{"compound": "pyrite iridium dioxide", "method": "PBEsol", "V/N [Å3/atom]": 9.6, "experimental value": "IrO2 (P42/mnm): volume = 10.68 Å³/atom (diffraction)"}
{"compound": "FeCS3", "space_group": "R-3c", "method": "PBEsol", "V/N [Å3/atom]": 13.0}
{"compound": "intermetallic La2Ni8GaCu", "space_group": "P-6m2", "method": "PBEsol", "V/N [Å3/atom]": 14.2}
{"compound": "SrCaZr2O6 (strontium calcium zirconium oxide)", "space_group": "Cmmm", "method": "SevenNet-0+D3(BJ) (machine-learned potential)", "V/N [Å3/atom]": 13.8}
{"compound": "Ga5AlN5P", "space_group": "P3m1", "system": "at 16 gigapascals", "method": "PBEsol", "V/N [Å3/atom]": 11.4}
{"compound": "Sn2PBr", "space_group": "Amm2", "system": "at 1.5 gigapascals", "method": "LDA", "V/N [Å3/atom]": 24.4}
{"compound": "PbSi3C4", "space_group": "P3m1", "system": "uniaxially strained by +0.75% along [11-20]", "method": "AM05", "V/N [Å3/atom]": 12.3}
{"compound": "intermetallic CuIn4AuSn4", "space_group": "C2", "system": "biaxial ε_∥ = +0.75%, (001) plane", "method": "PET-OMat-S (machine-learned potential)", "V/N [Å3/atom]": 25.3}
{"compound": "InGa2N2Sb", "space_group": "P3m1", "method": "PBE+D3", "V/N [Å3/atom]": 17.5}
{"compound": "GaAlN2 (gallium aluminum nitride)", "space_group": "P3m1", "method": "PBEsol", "V/N [Å3/atom]": 10.9}
{"compound": "SiSn", "space_group": "Fm-3m", "method": "GFN1-xTB (tight binding)", "V/N [Å3/atom]": 19.6}
{"compound": "manganese metal (Mn)", "space_group": "Fm-3m", "method": "LDA", "V/N [Å3/atom]": 10.1, "experimental value": "Mn (I-43m): volume = 12.20 Å³/atom (diffraction)"}
{"compound": "Ge5Si7", "space_group": "P3m1", "system": "uniaxially strained by +2% along [1-100]", "method": "PET-OMAD-S (machine-learned potential)", "V/N [Å3/atom]": 21.3}
{"compound": "BaCaZr2O6 (barium calcium zirconium oxide)", "space_group": "Cmmm", "method": "PBE", "V/N [Å3/atom]": 14.5}
{"compound": "B3 aluminum arsenide", "method": "GFN1-xTB (tight binding)", "V/N [Å3/atom]": 21.7, "experimental value": "volume = 22.67 Å³/atom (diffraction)"}
{"compound": "SrCaW2O8", "space_group": "I-4", "system": "at 15 GPa", "method": "PBEsol", "V/N [Å3/atom]": 11.8}
{"compound": "LiCl", "space_group": "F-43m", "method": "r2SCAN+D4", "V/N [Å3/atom]": 20.2, "experimental value": "LiCl (Fm-3m): volume = 17.00 Å³/atom (diffraction)"}
{"compound": "simple cubic bismuth", "space_group": "Pm-3m", "method": "PBE", "V/N [Å3/atom]": 35.2, "experimental value": "Bi (R-3m): volume = 35.38 Å³/atom (diffraction)"}
{"compound": "Ti2MoAlC2 (titanium molybdenum aluminum carbide)", "space_group": "P6_3mc", "system": "biaxial ε_∥ = -2%, (11-20) plane", "method": "PBE", "V/N [Å3/atom]": 12.1}
{"compound": "wurtzite indium(III) phosphide", "method": "PBEsol+D3(BJ)", "V/N [Å3/atom]": 25.1, "experimental value": "InP (F-43m): volume = 25.41 Å³/atom (diffraction)"}
{"compound": "Ge11Si", "space_group": "Cm", "method": "SevenNet-0 (machine-learned potential)", "V/N [Å3/atom]": 23.4}
{"compound": "KGdCr2O6 (potassium gadolinium chromium oxide)", "space_group": "P4/mmm", "system": "biaxial ε_∥ = -1.5%, (001) plane", "method": "PBE", "V/N [Å3/atom]": 10.9}
{"compound": "Bi3AsSeTe5", "space_group": "Cm", "method": "PBEsol", "V/N [Å3/atom]": 31.7}
{"compound": "MgHg2S2Se", "space_group": "P3m1", "method": "PBEsol", "V/N [Å3/atom]": 25.7}
{"compound": "wurtzite InN", "space_group": "P63mc", "method": "LDA", "V/N [Å3/atom]": 15.3, "experimental value": "volume = 15.39 Å³/atom (diffraction)"}
{"compound": "GeBi2Sb2Te7", "space_group": "P-3m1", "system": "+1.5% biaxial strain in the (0001) plane", "method": "rev-vdW-DF2", "V/N [Å3/atom]": 32.8}
{"compound": "KEuHfCrO6", "space_group": "F-43m", "method": "PET-OMat-S (machine-learned potential)", "V/N [Å3/atom]": 12.6}
{"compound": "NbWTe4", "space_group": "P-6m2", "system": "+2% uniaxial strain along [1-100]", "method": "rev-vdW-DF2", "V/N [Å3/atom]": 26.2}
{"compound": "FeAs2", "space_group": "Pnnm", "method": "vdW-DF", "V/N [Å3/atom]": 16.6, "experimental value": "volume = 15.23 Å³/atom (diffraction)"}
{"compound": "intermetallic Fe7Ru", "space_group": "P-6m2", "system": "at 8 gigapascals", "method": "PET-OMat-S (machine-learned potential)", "V/N [Å3/atom]": 10.4}
{"compound": "SiGe", "space_group": "Cm", "system": "biaxial ε_∥ = +2.4%, (001) plane", "method": "Tersoff (force field)", "V/N [Å3/atom]": 21.9}
{"compound": "GeSb2Se4", "space_group": "I-4m2", "method": "vdW-DF-C09", "V/N [Å3/atom]": 26.4}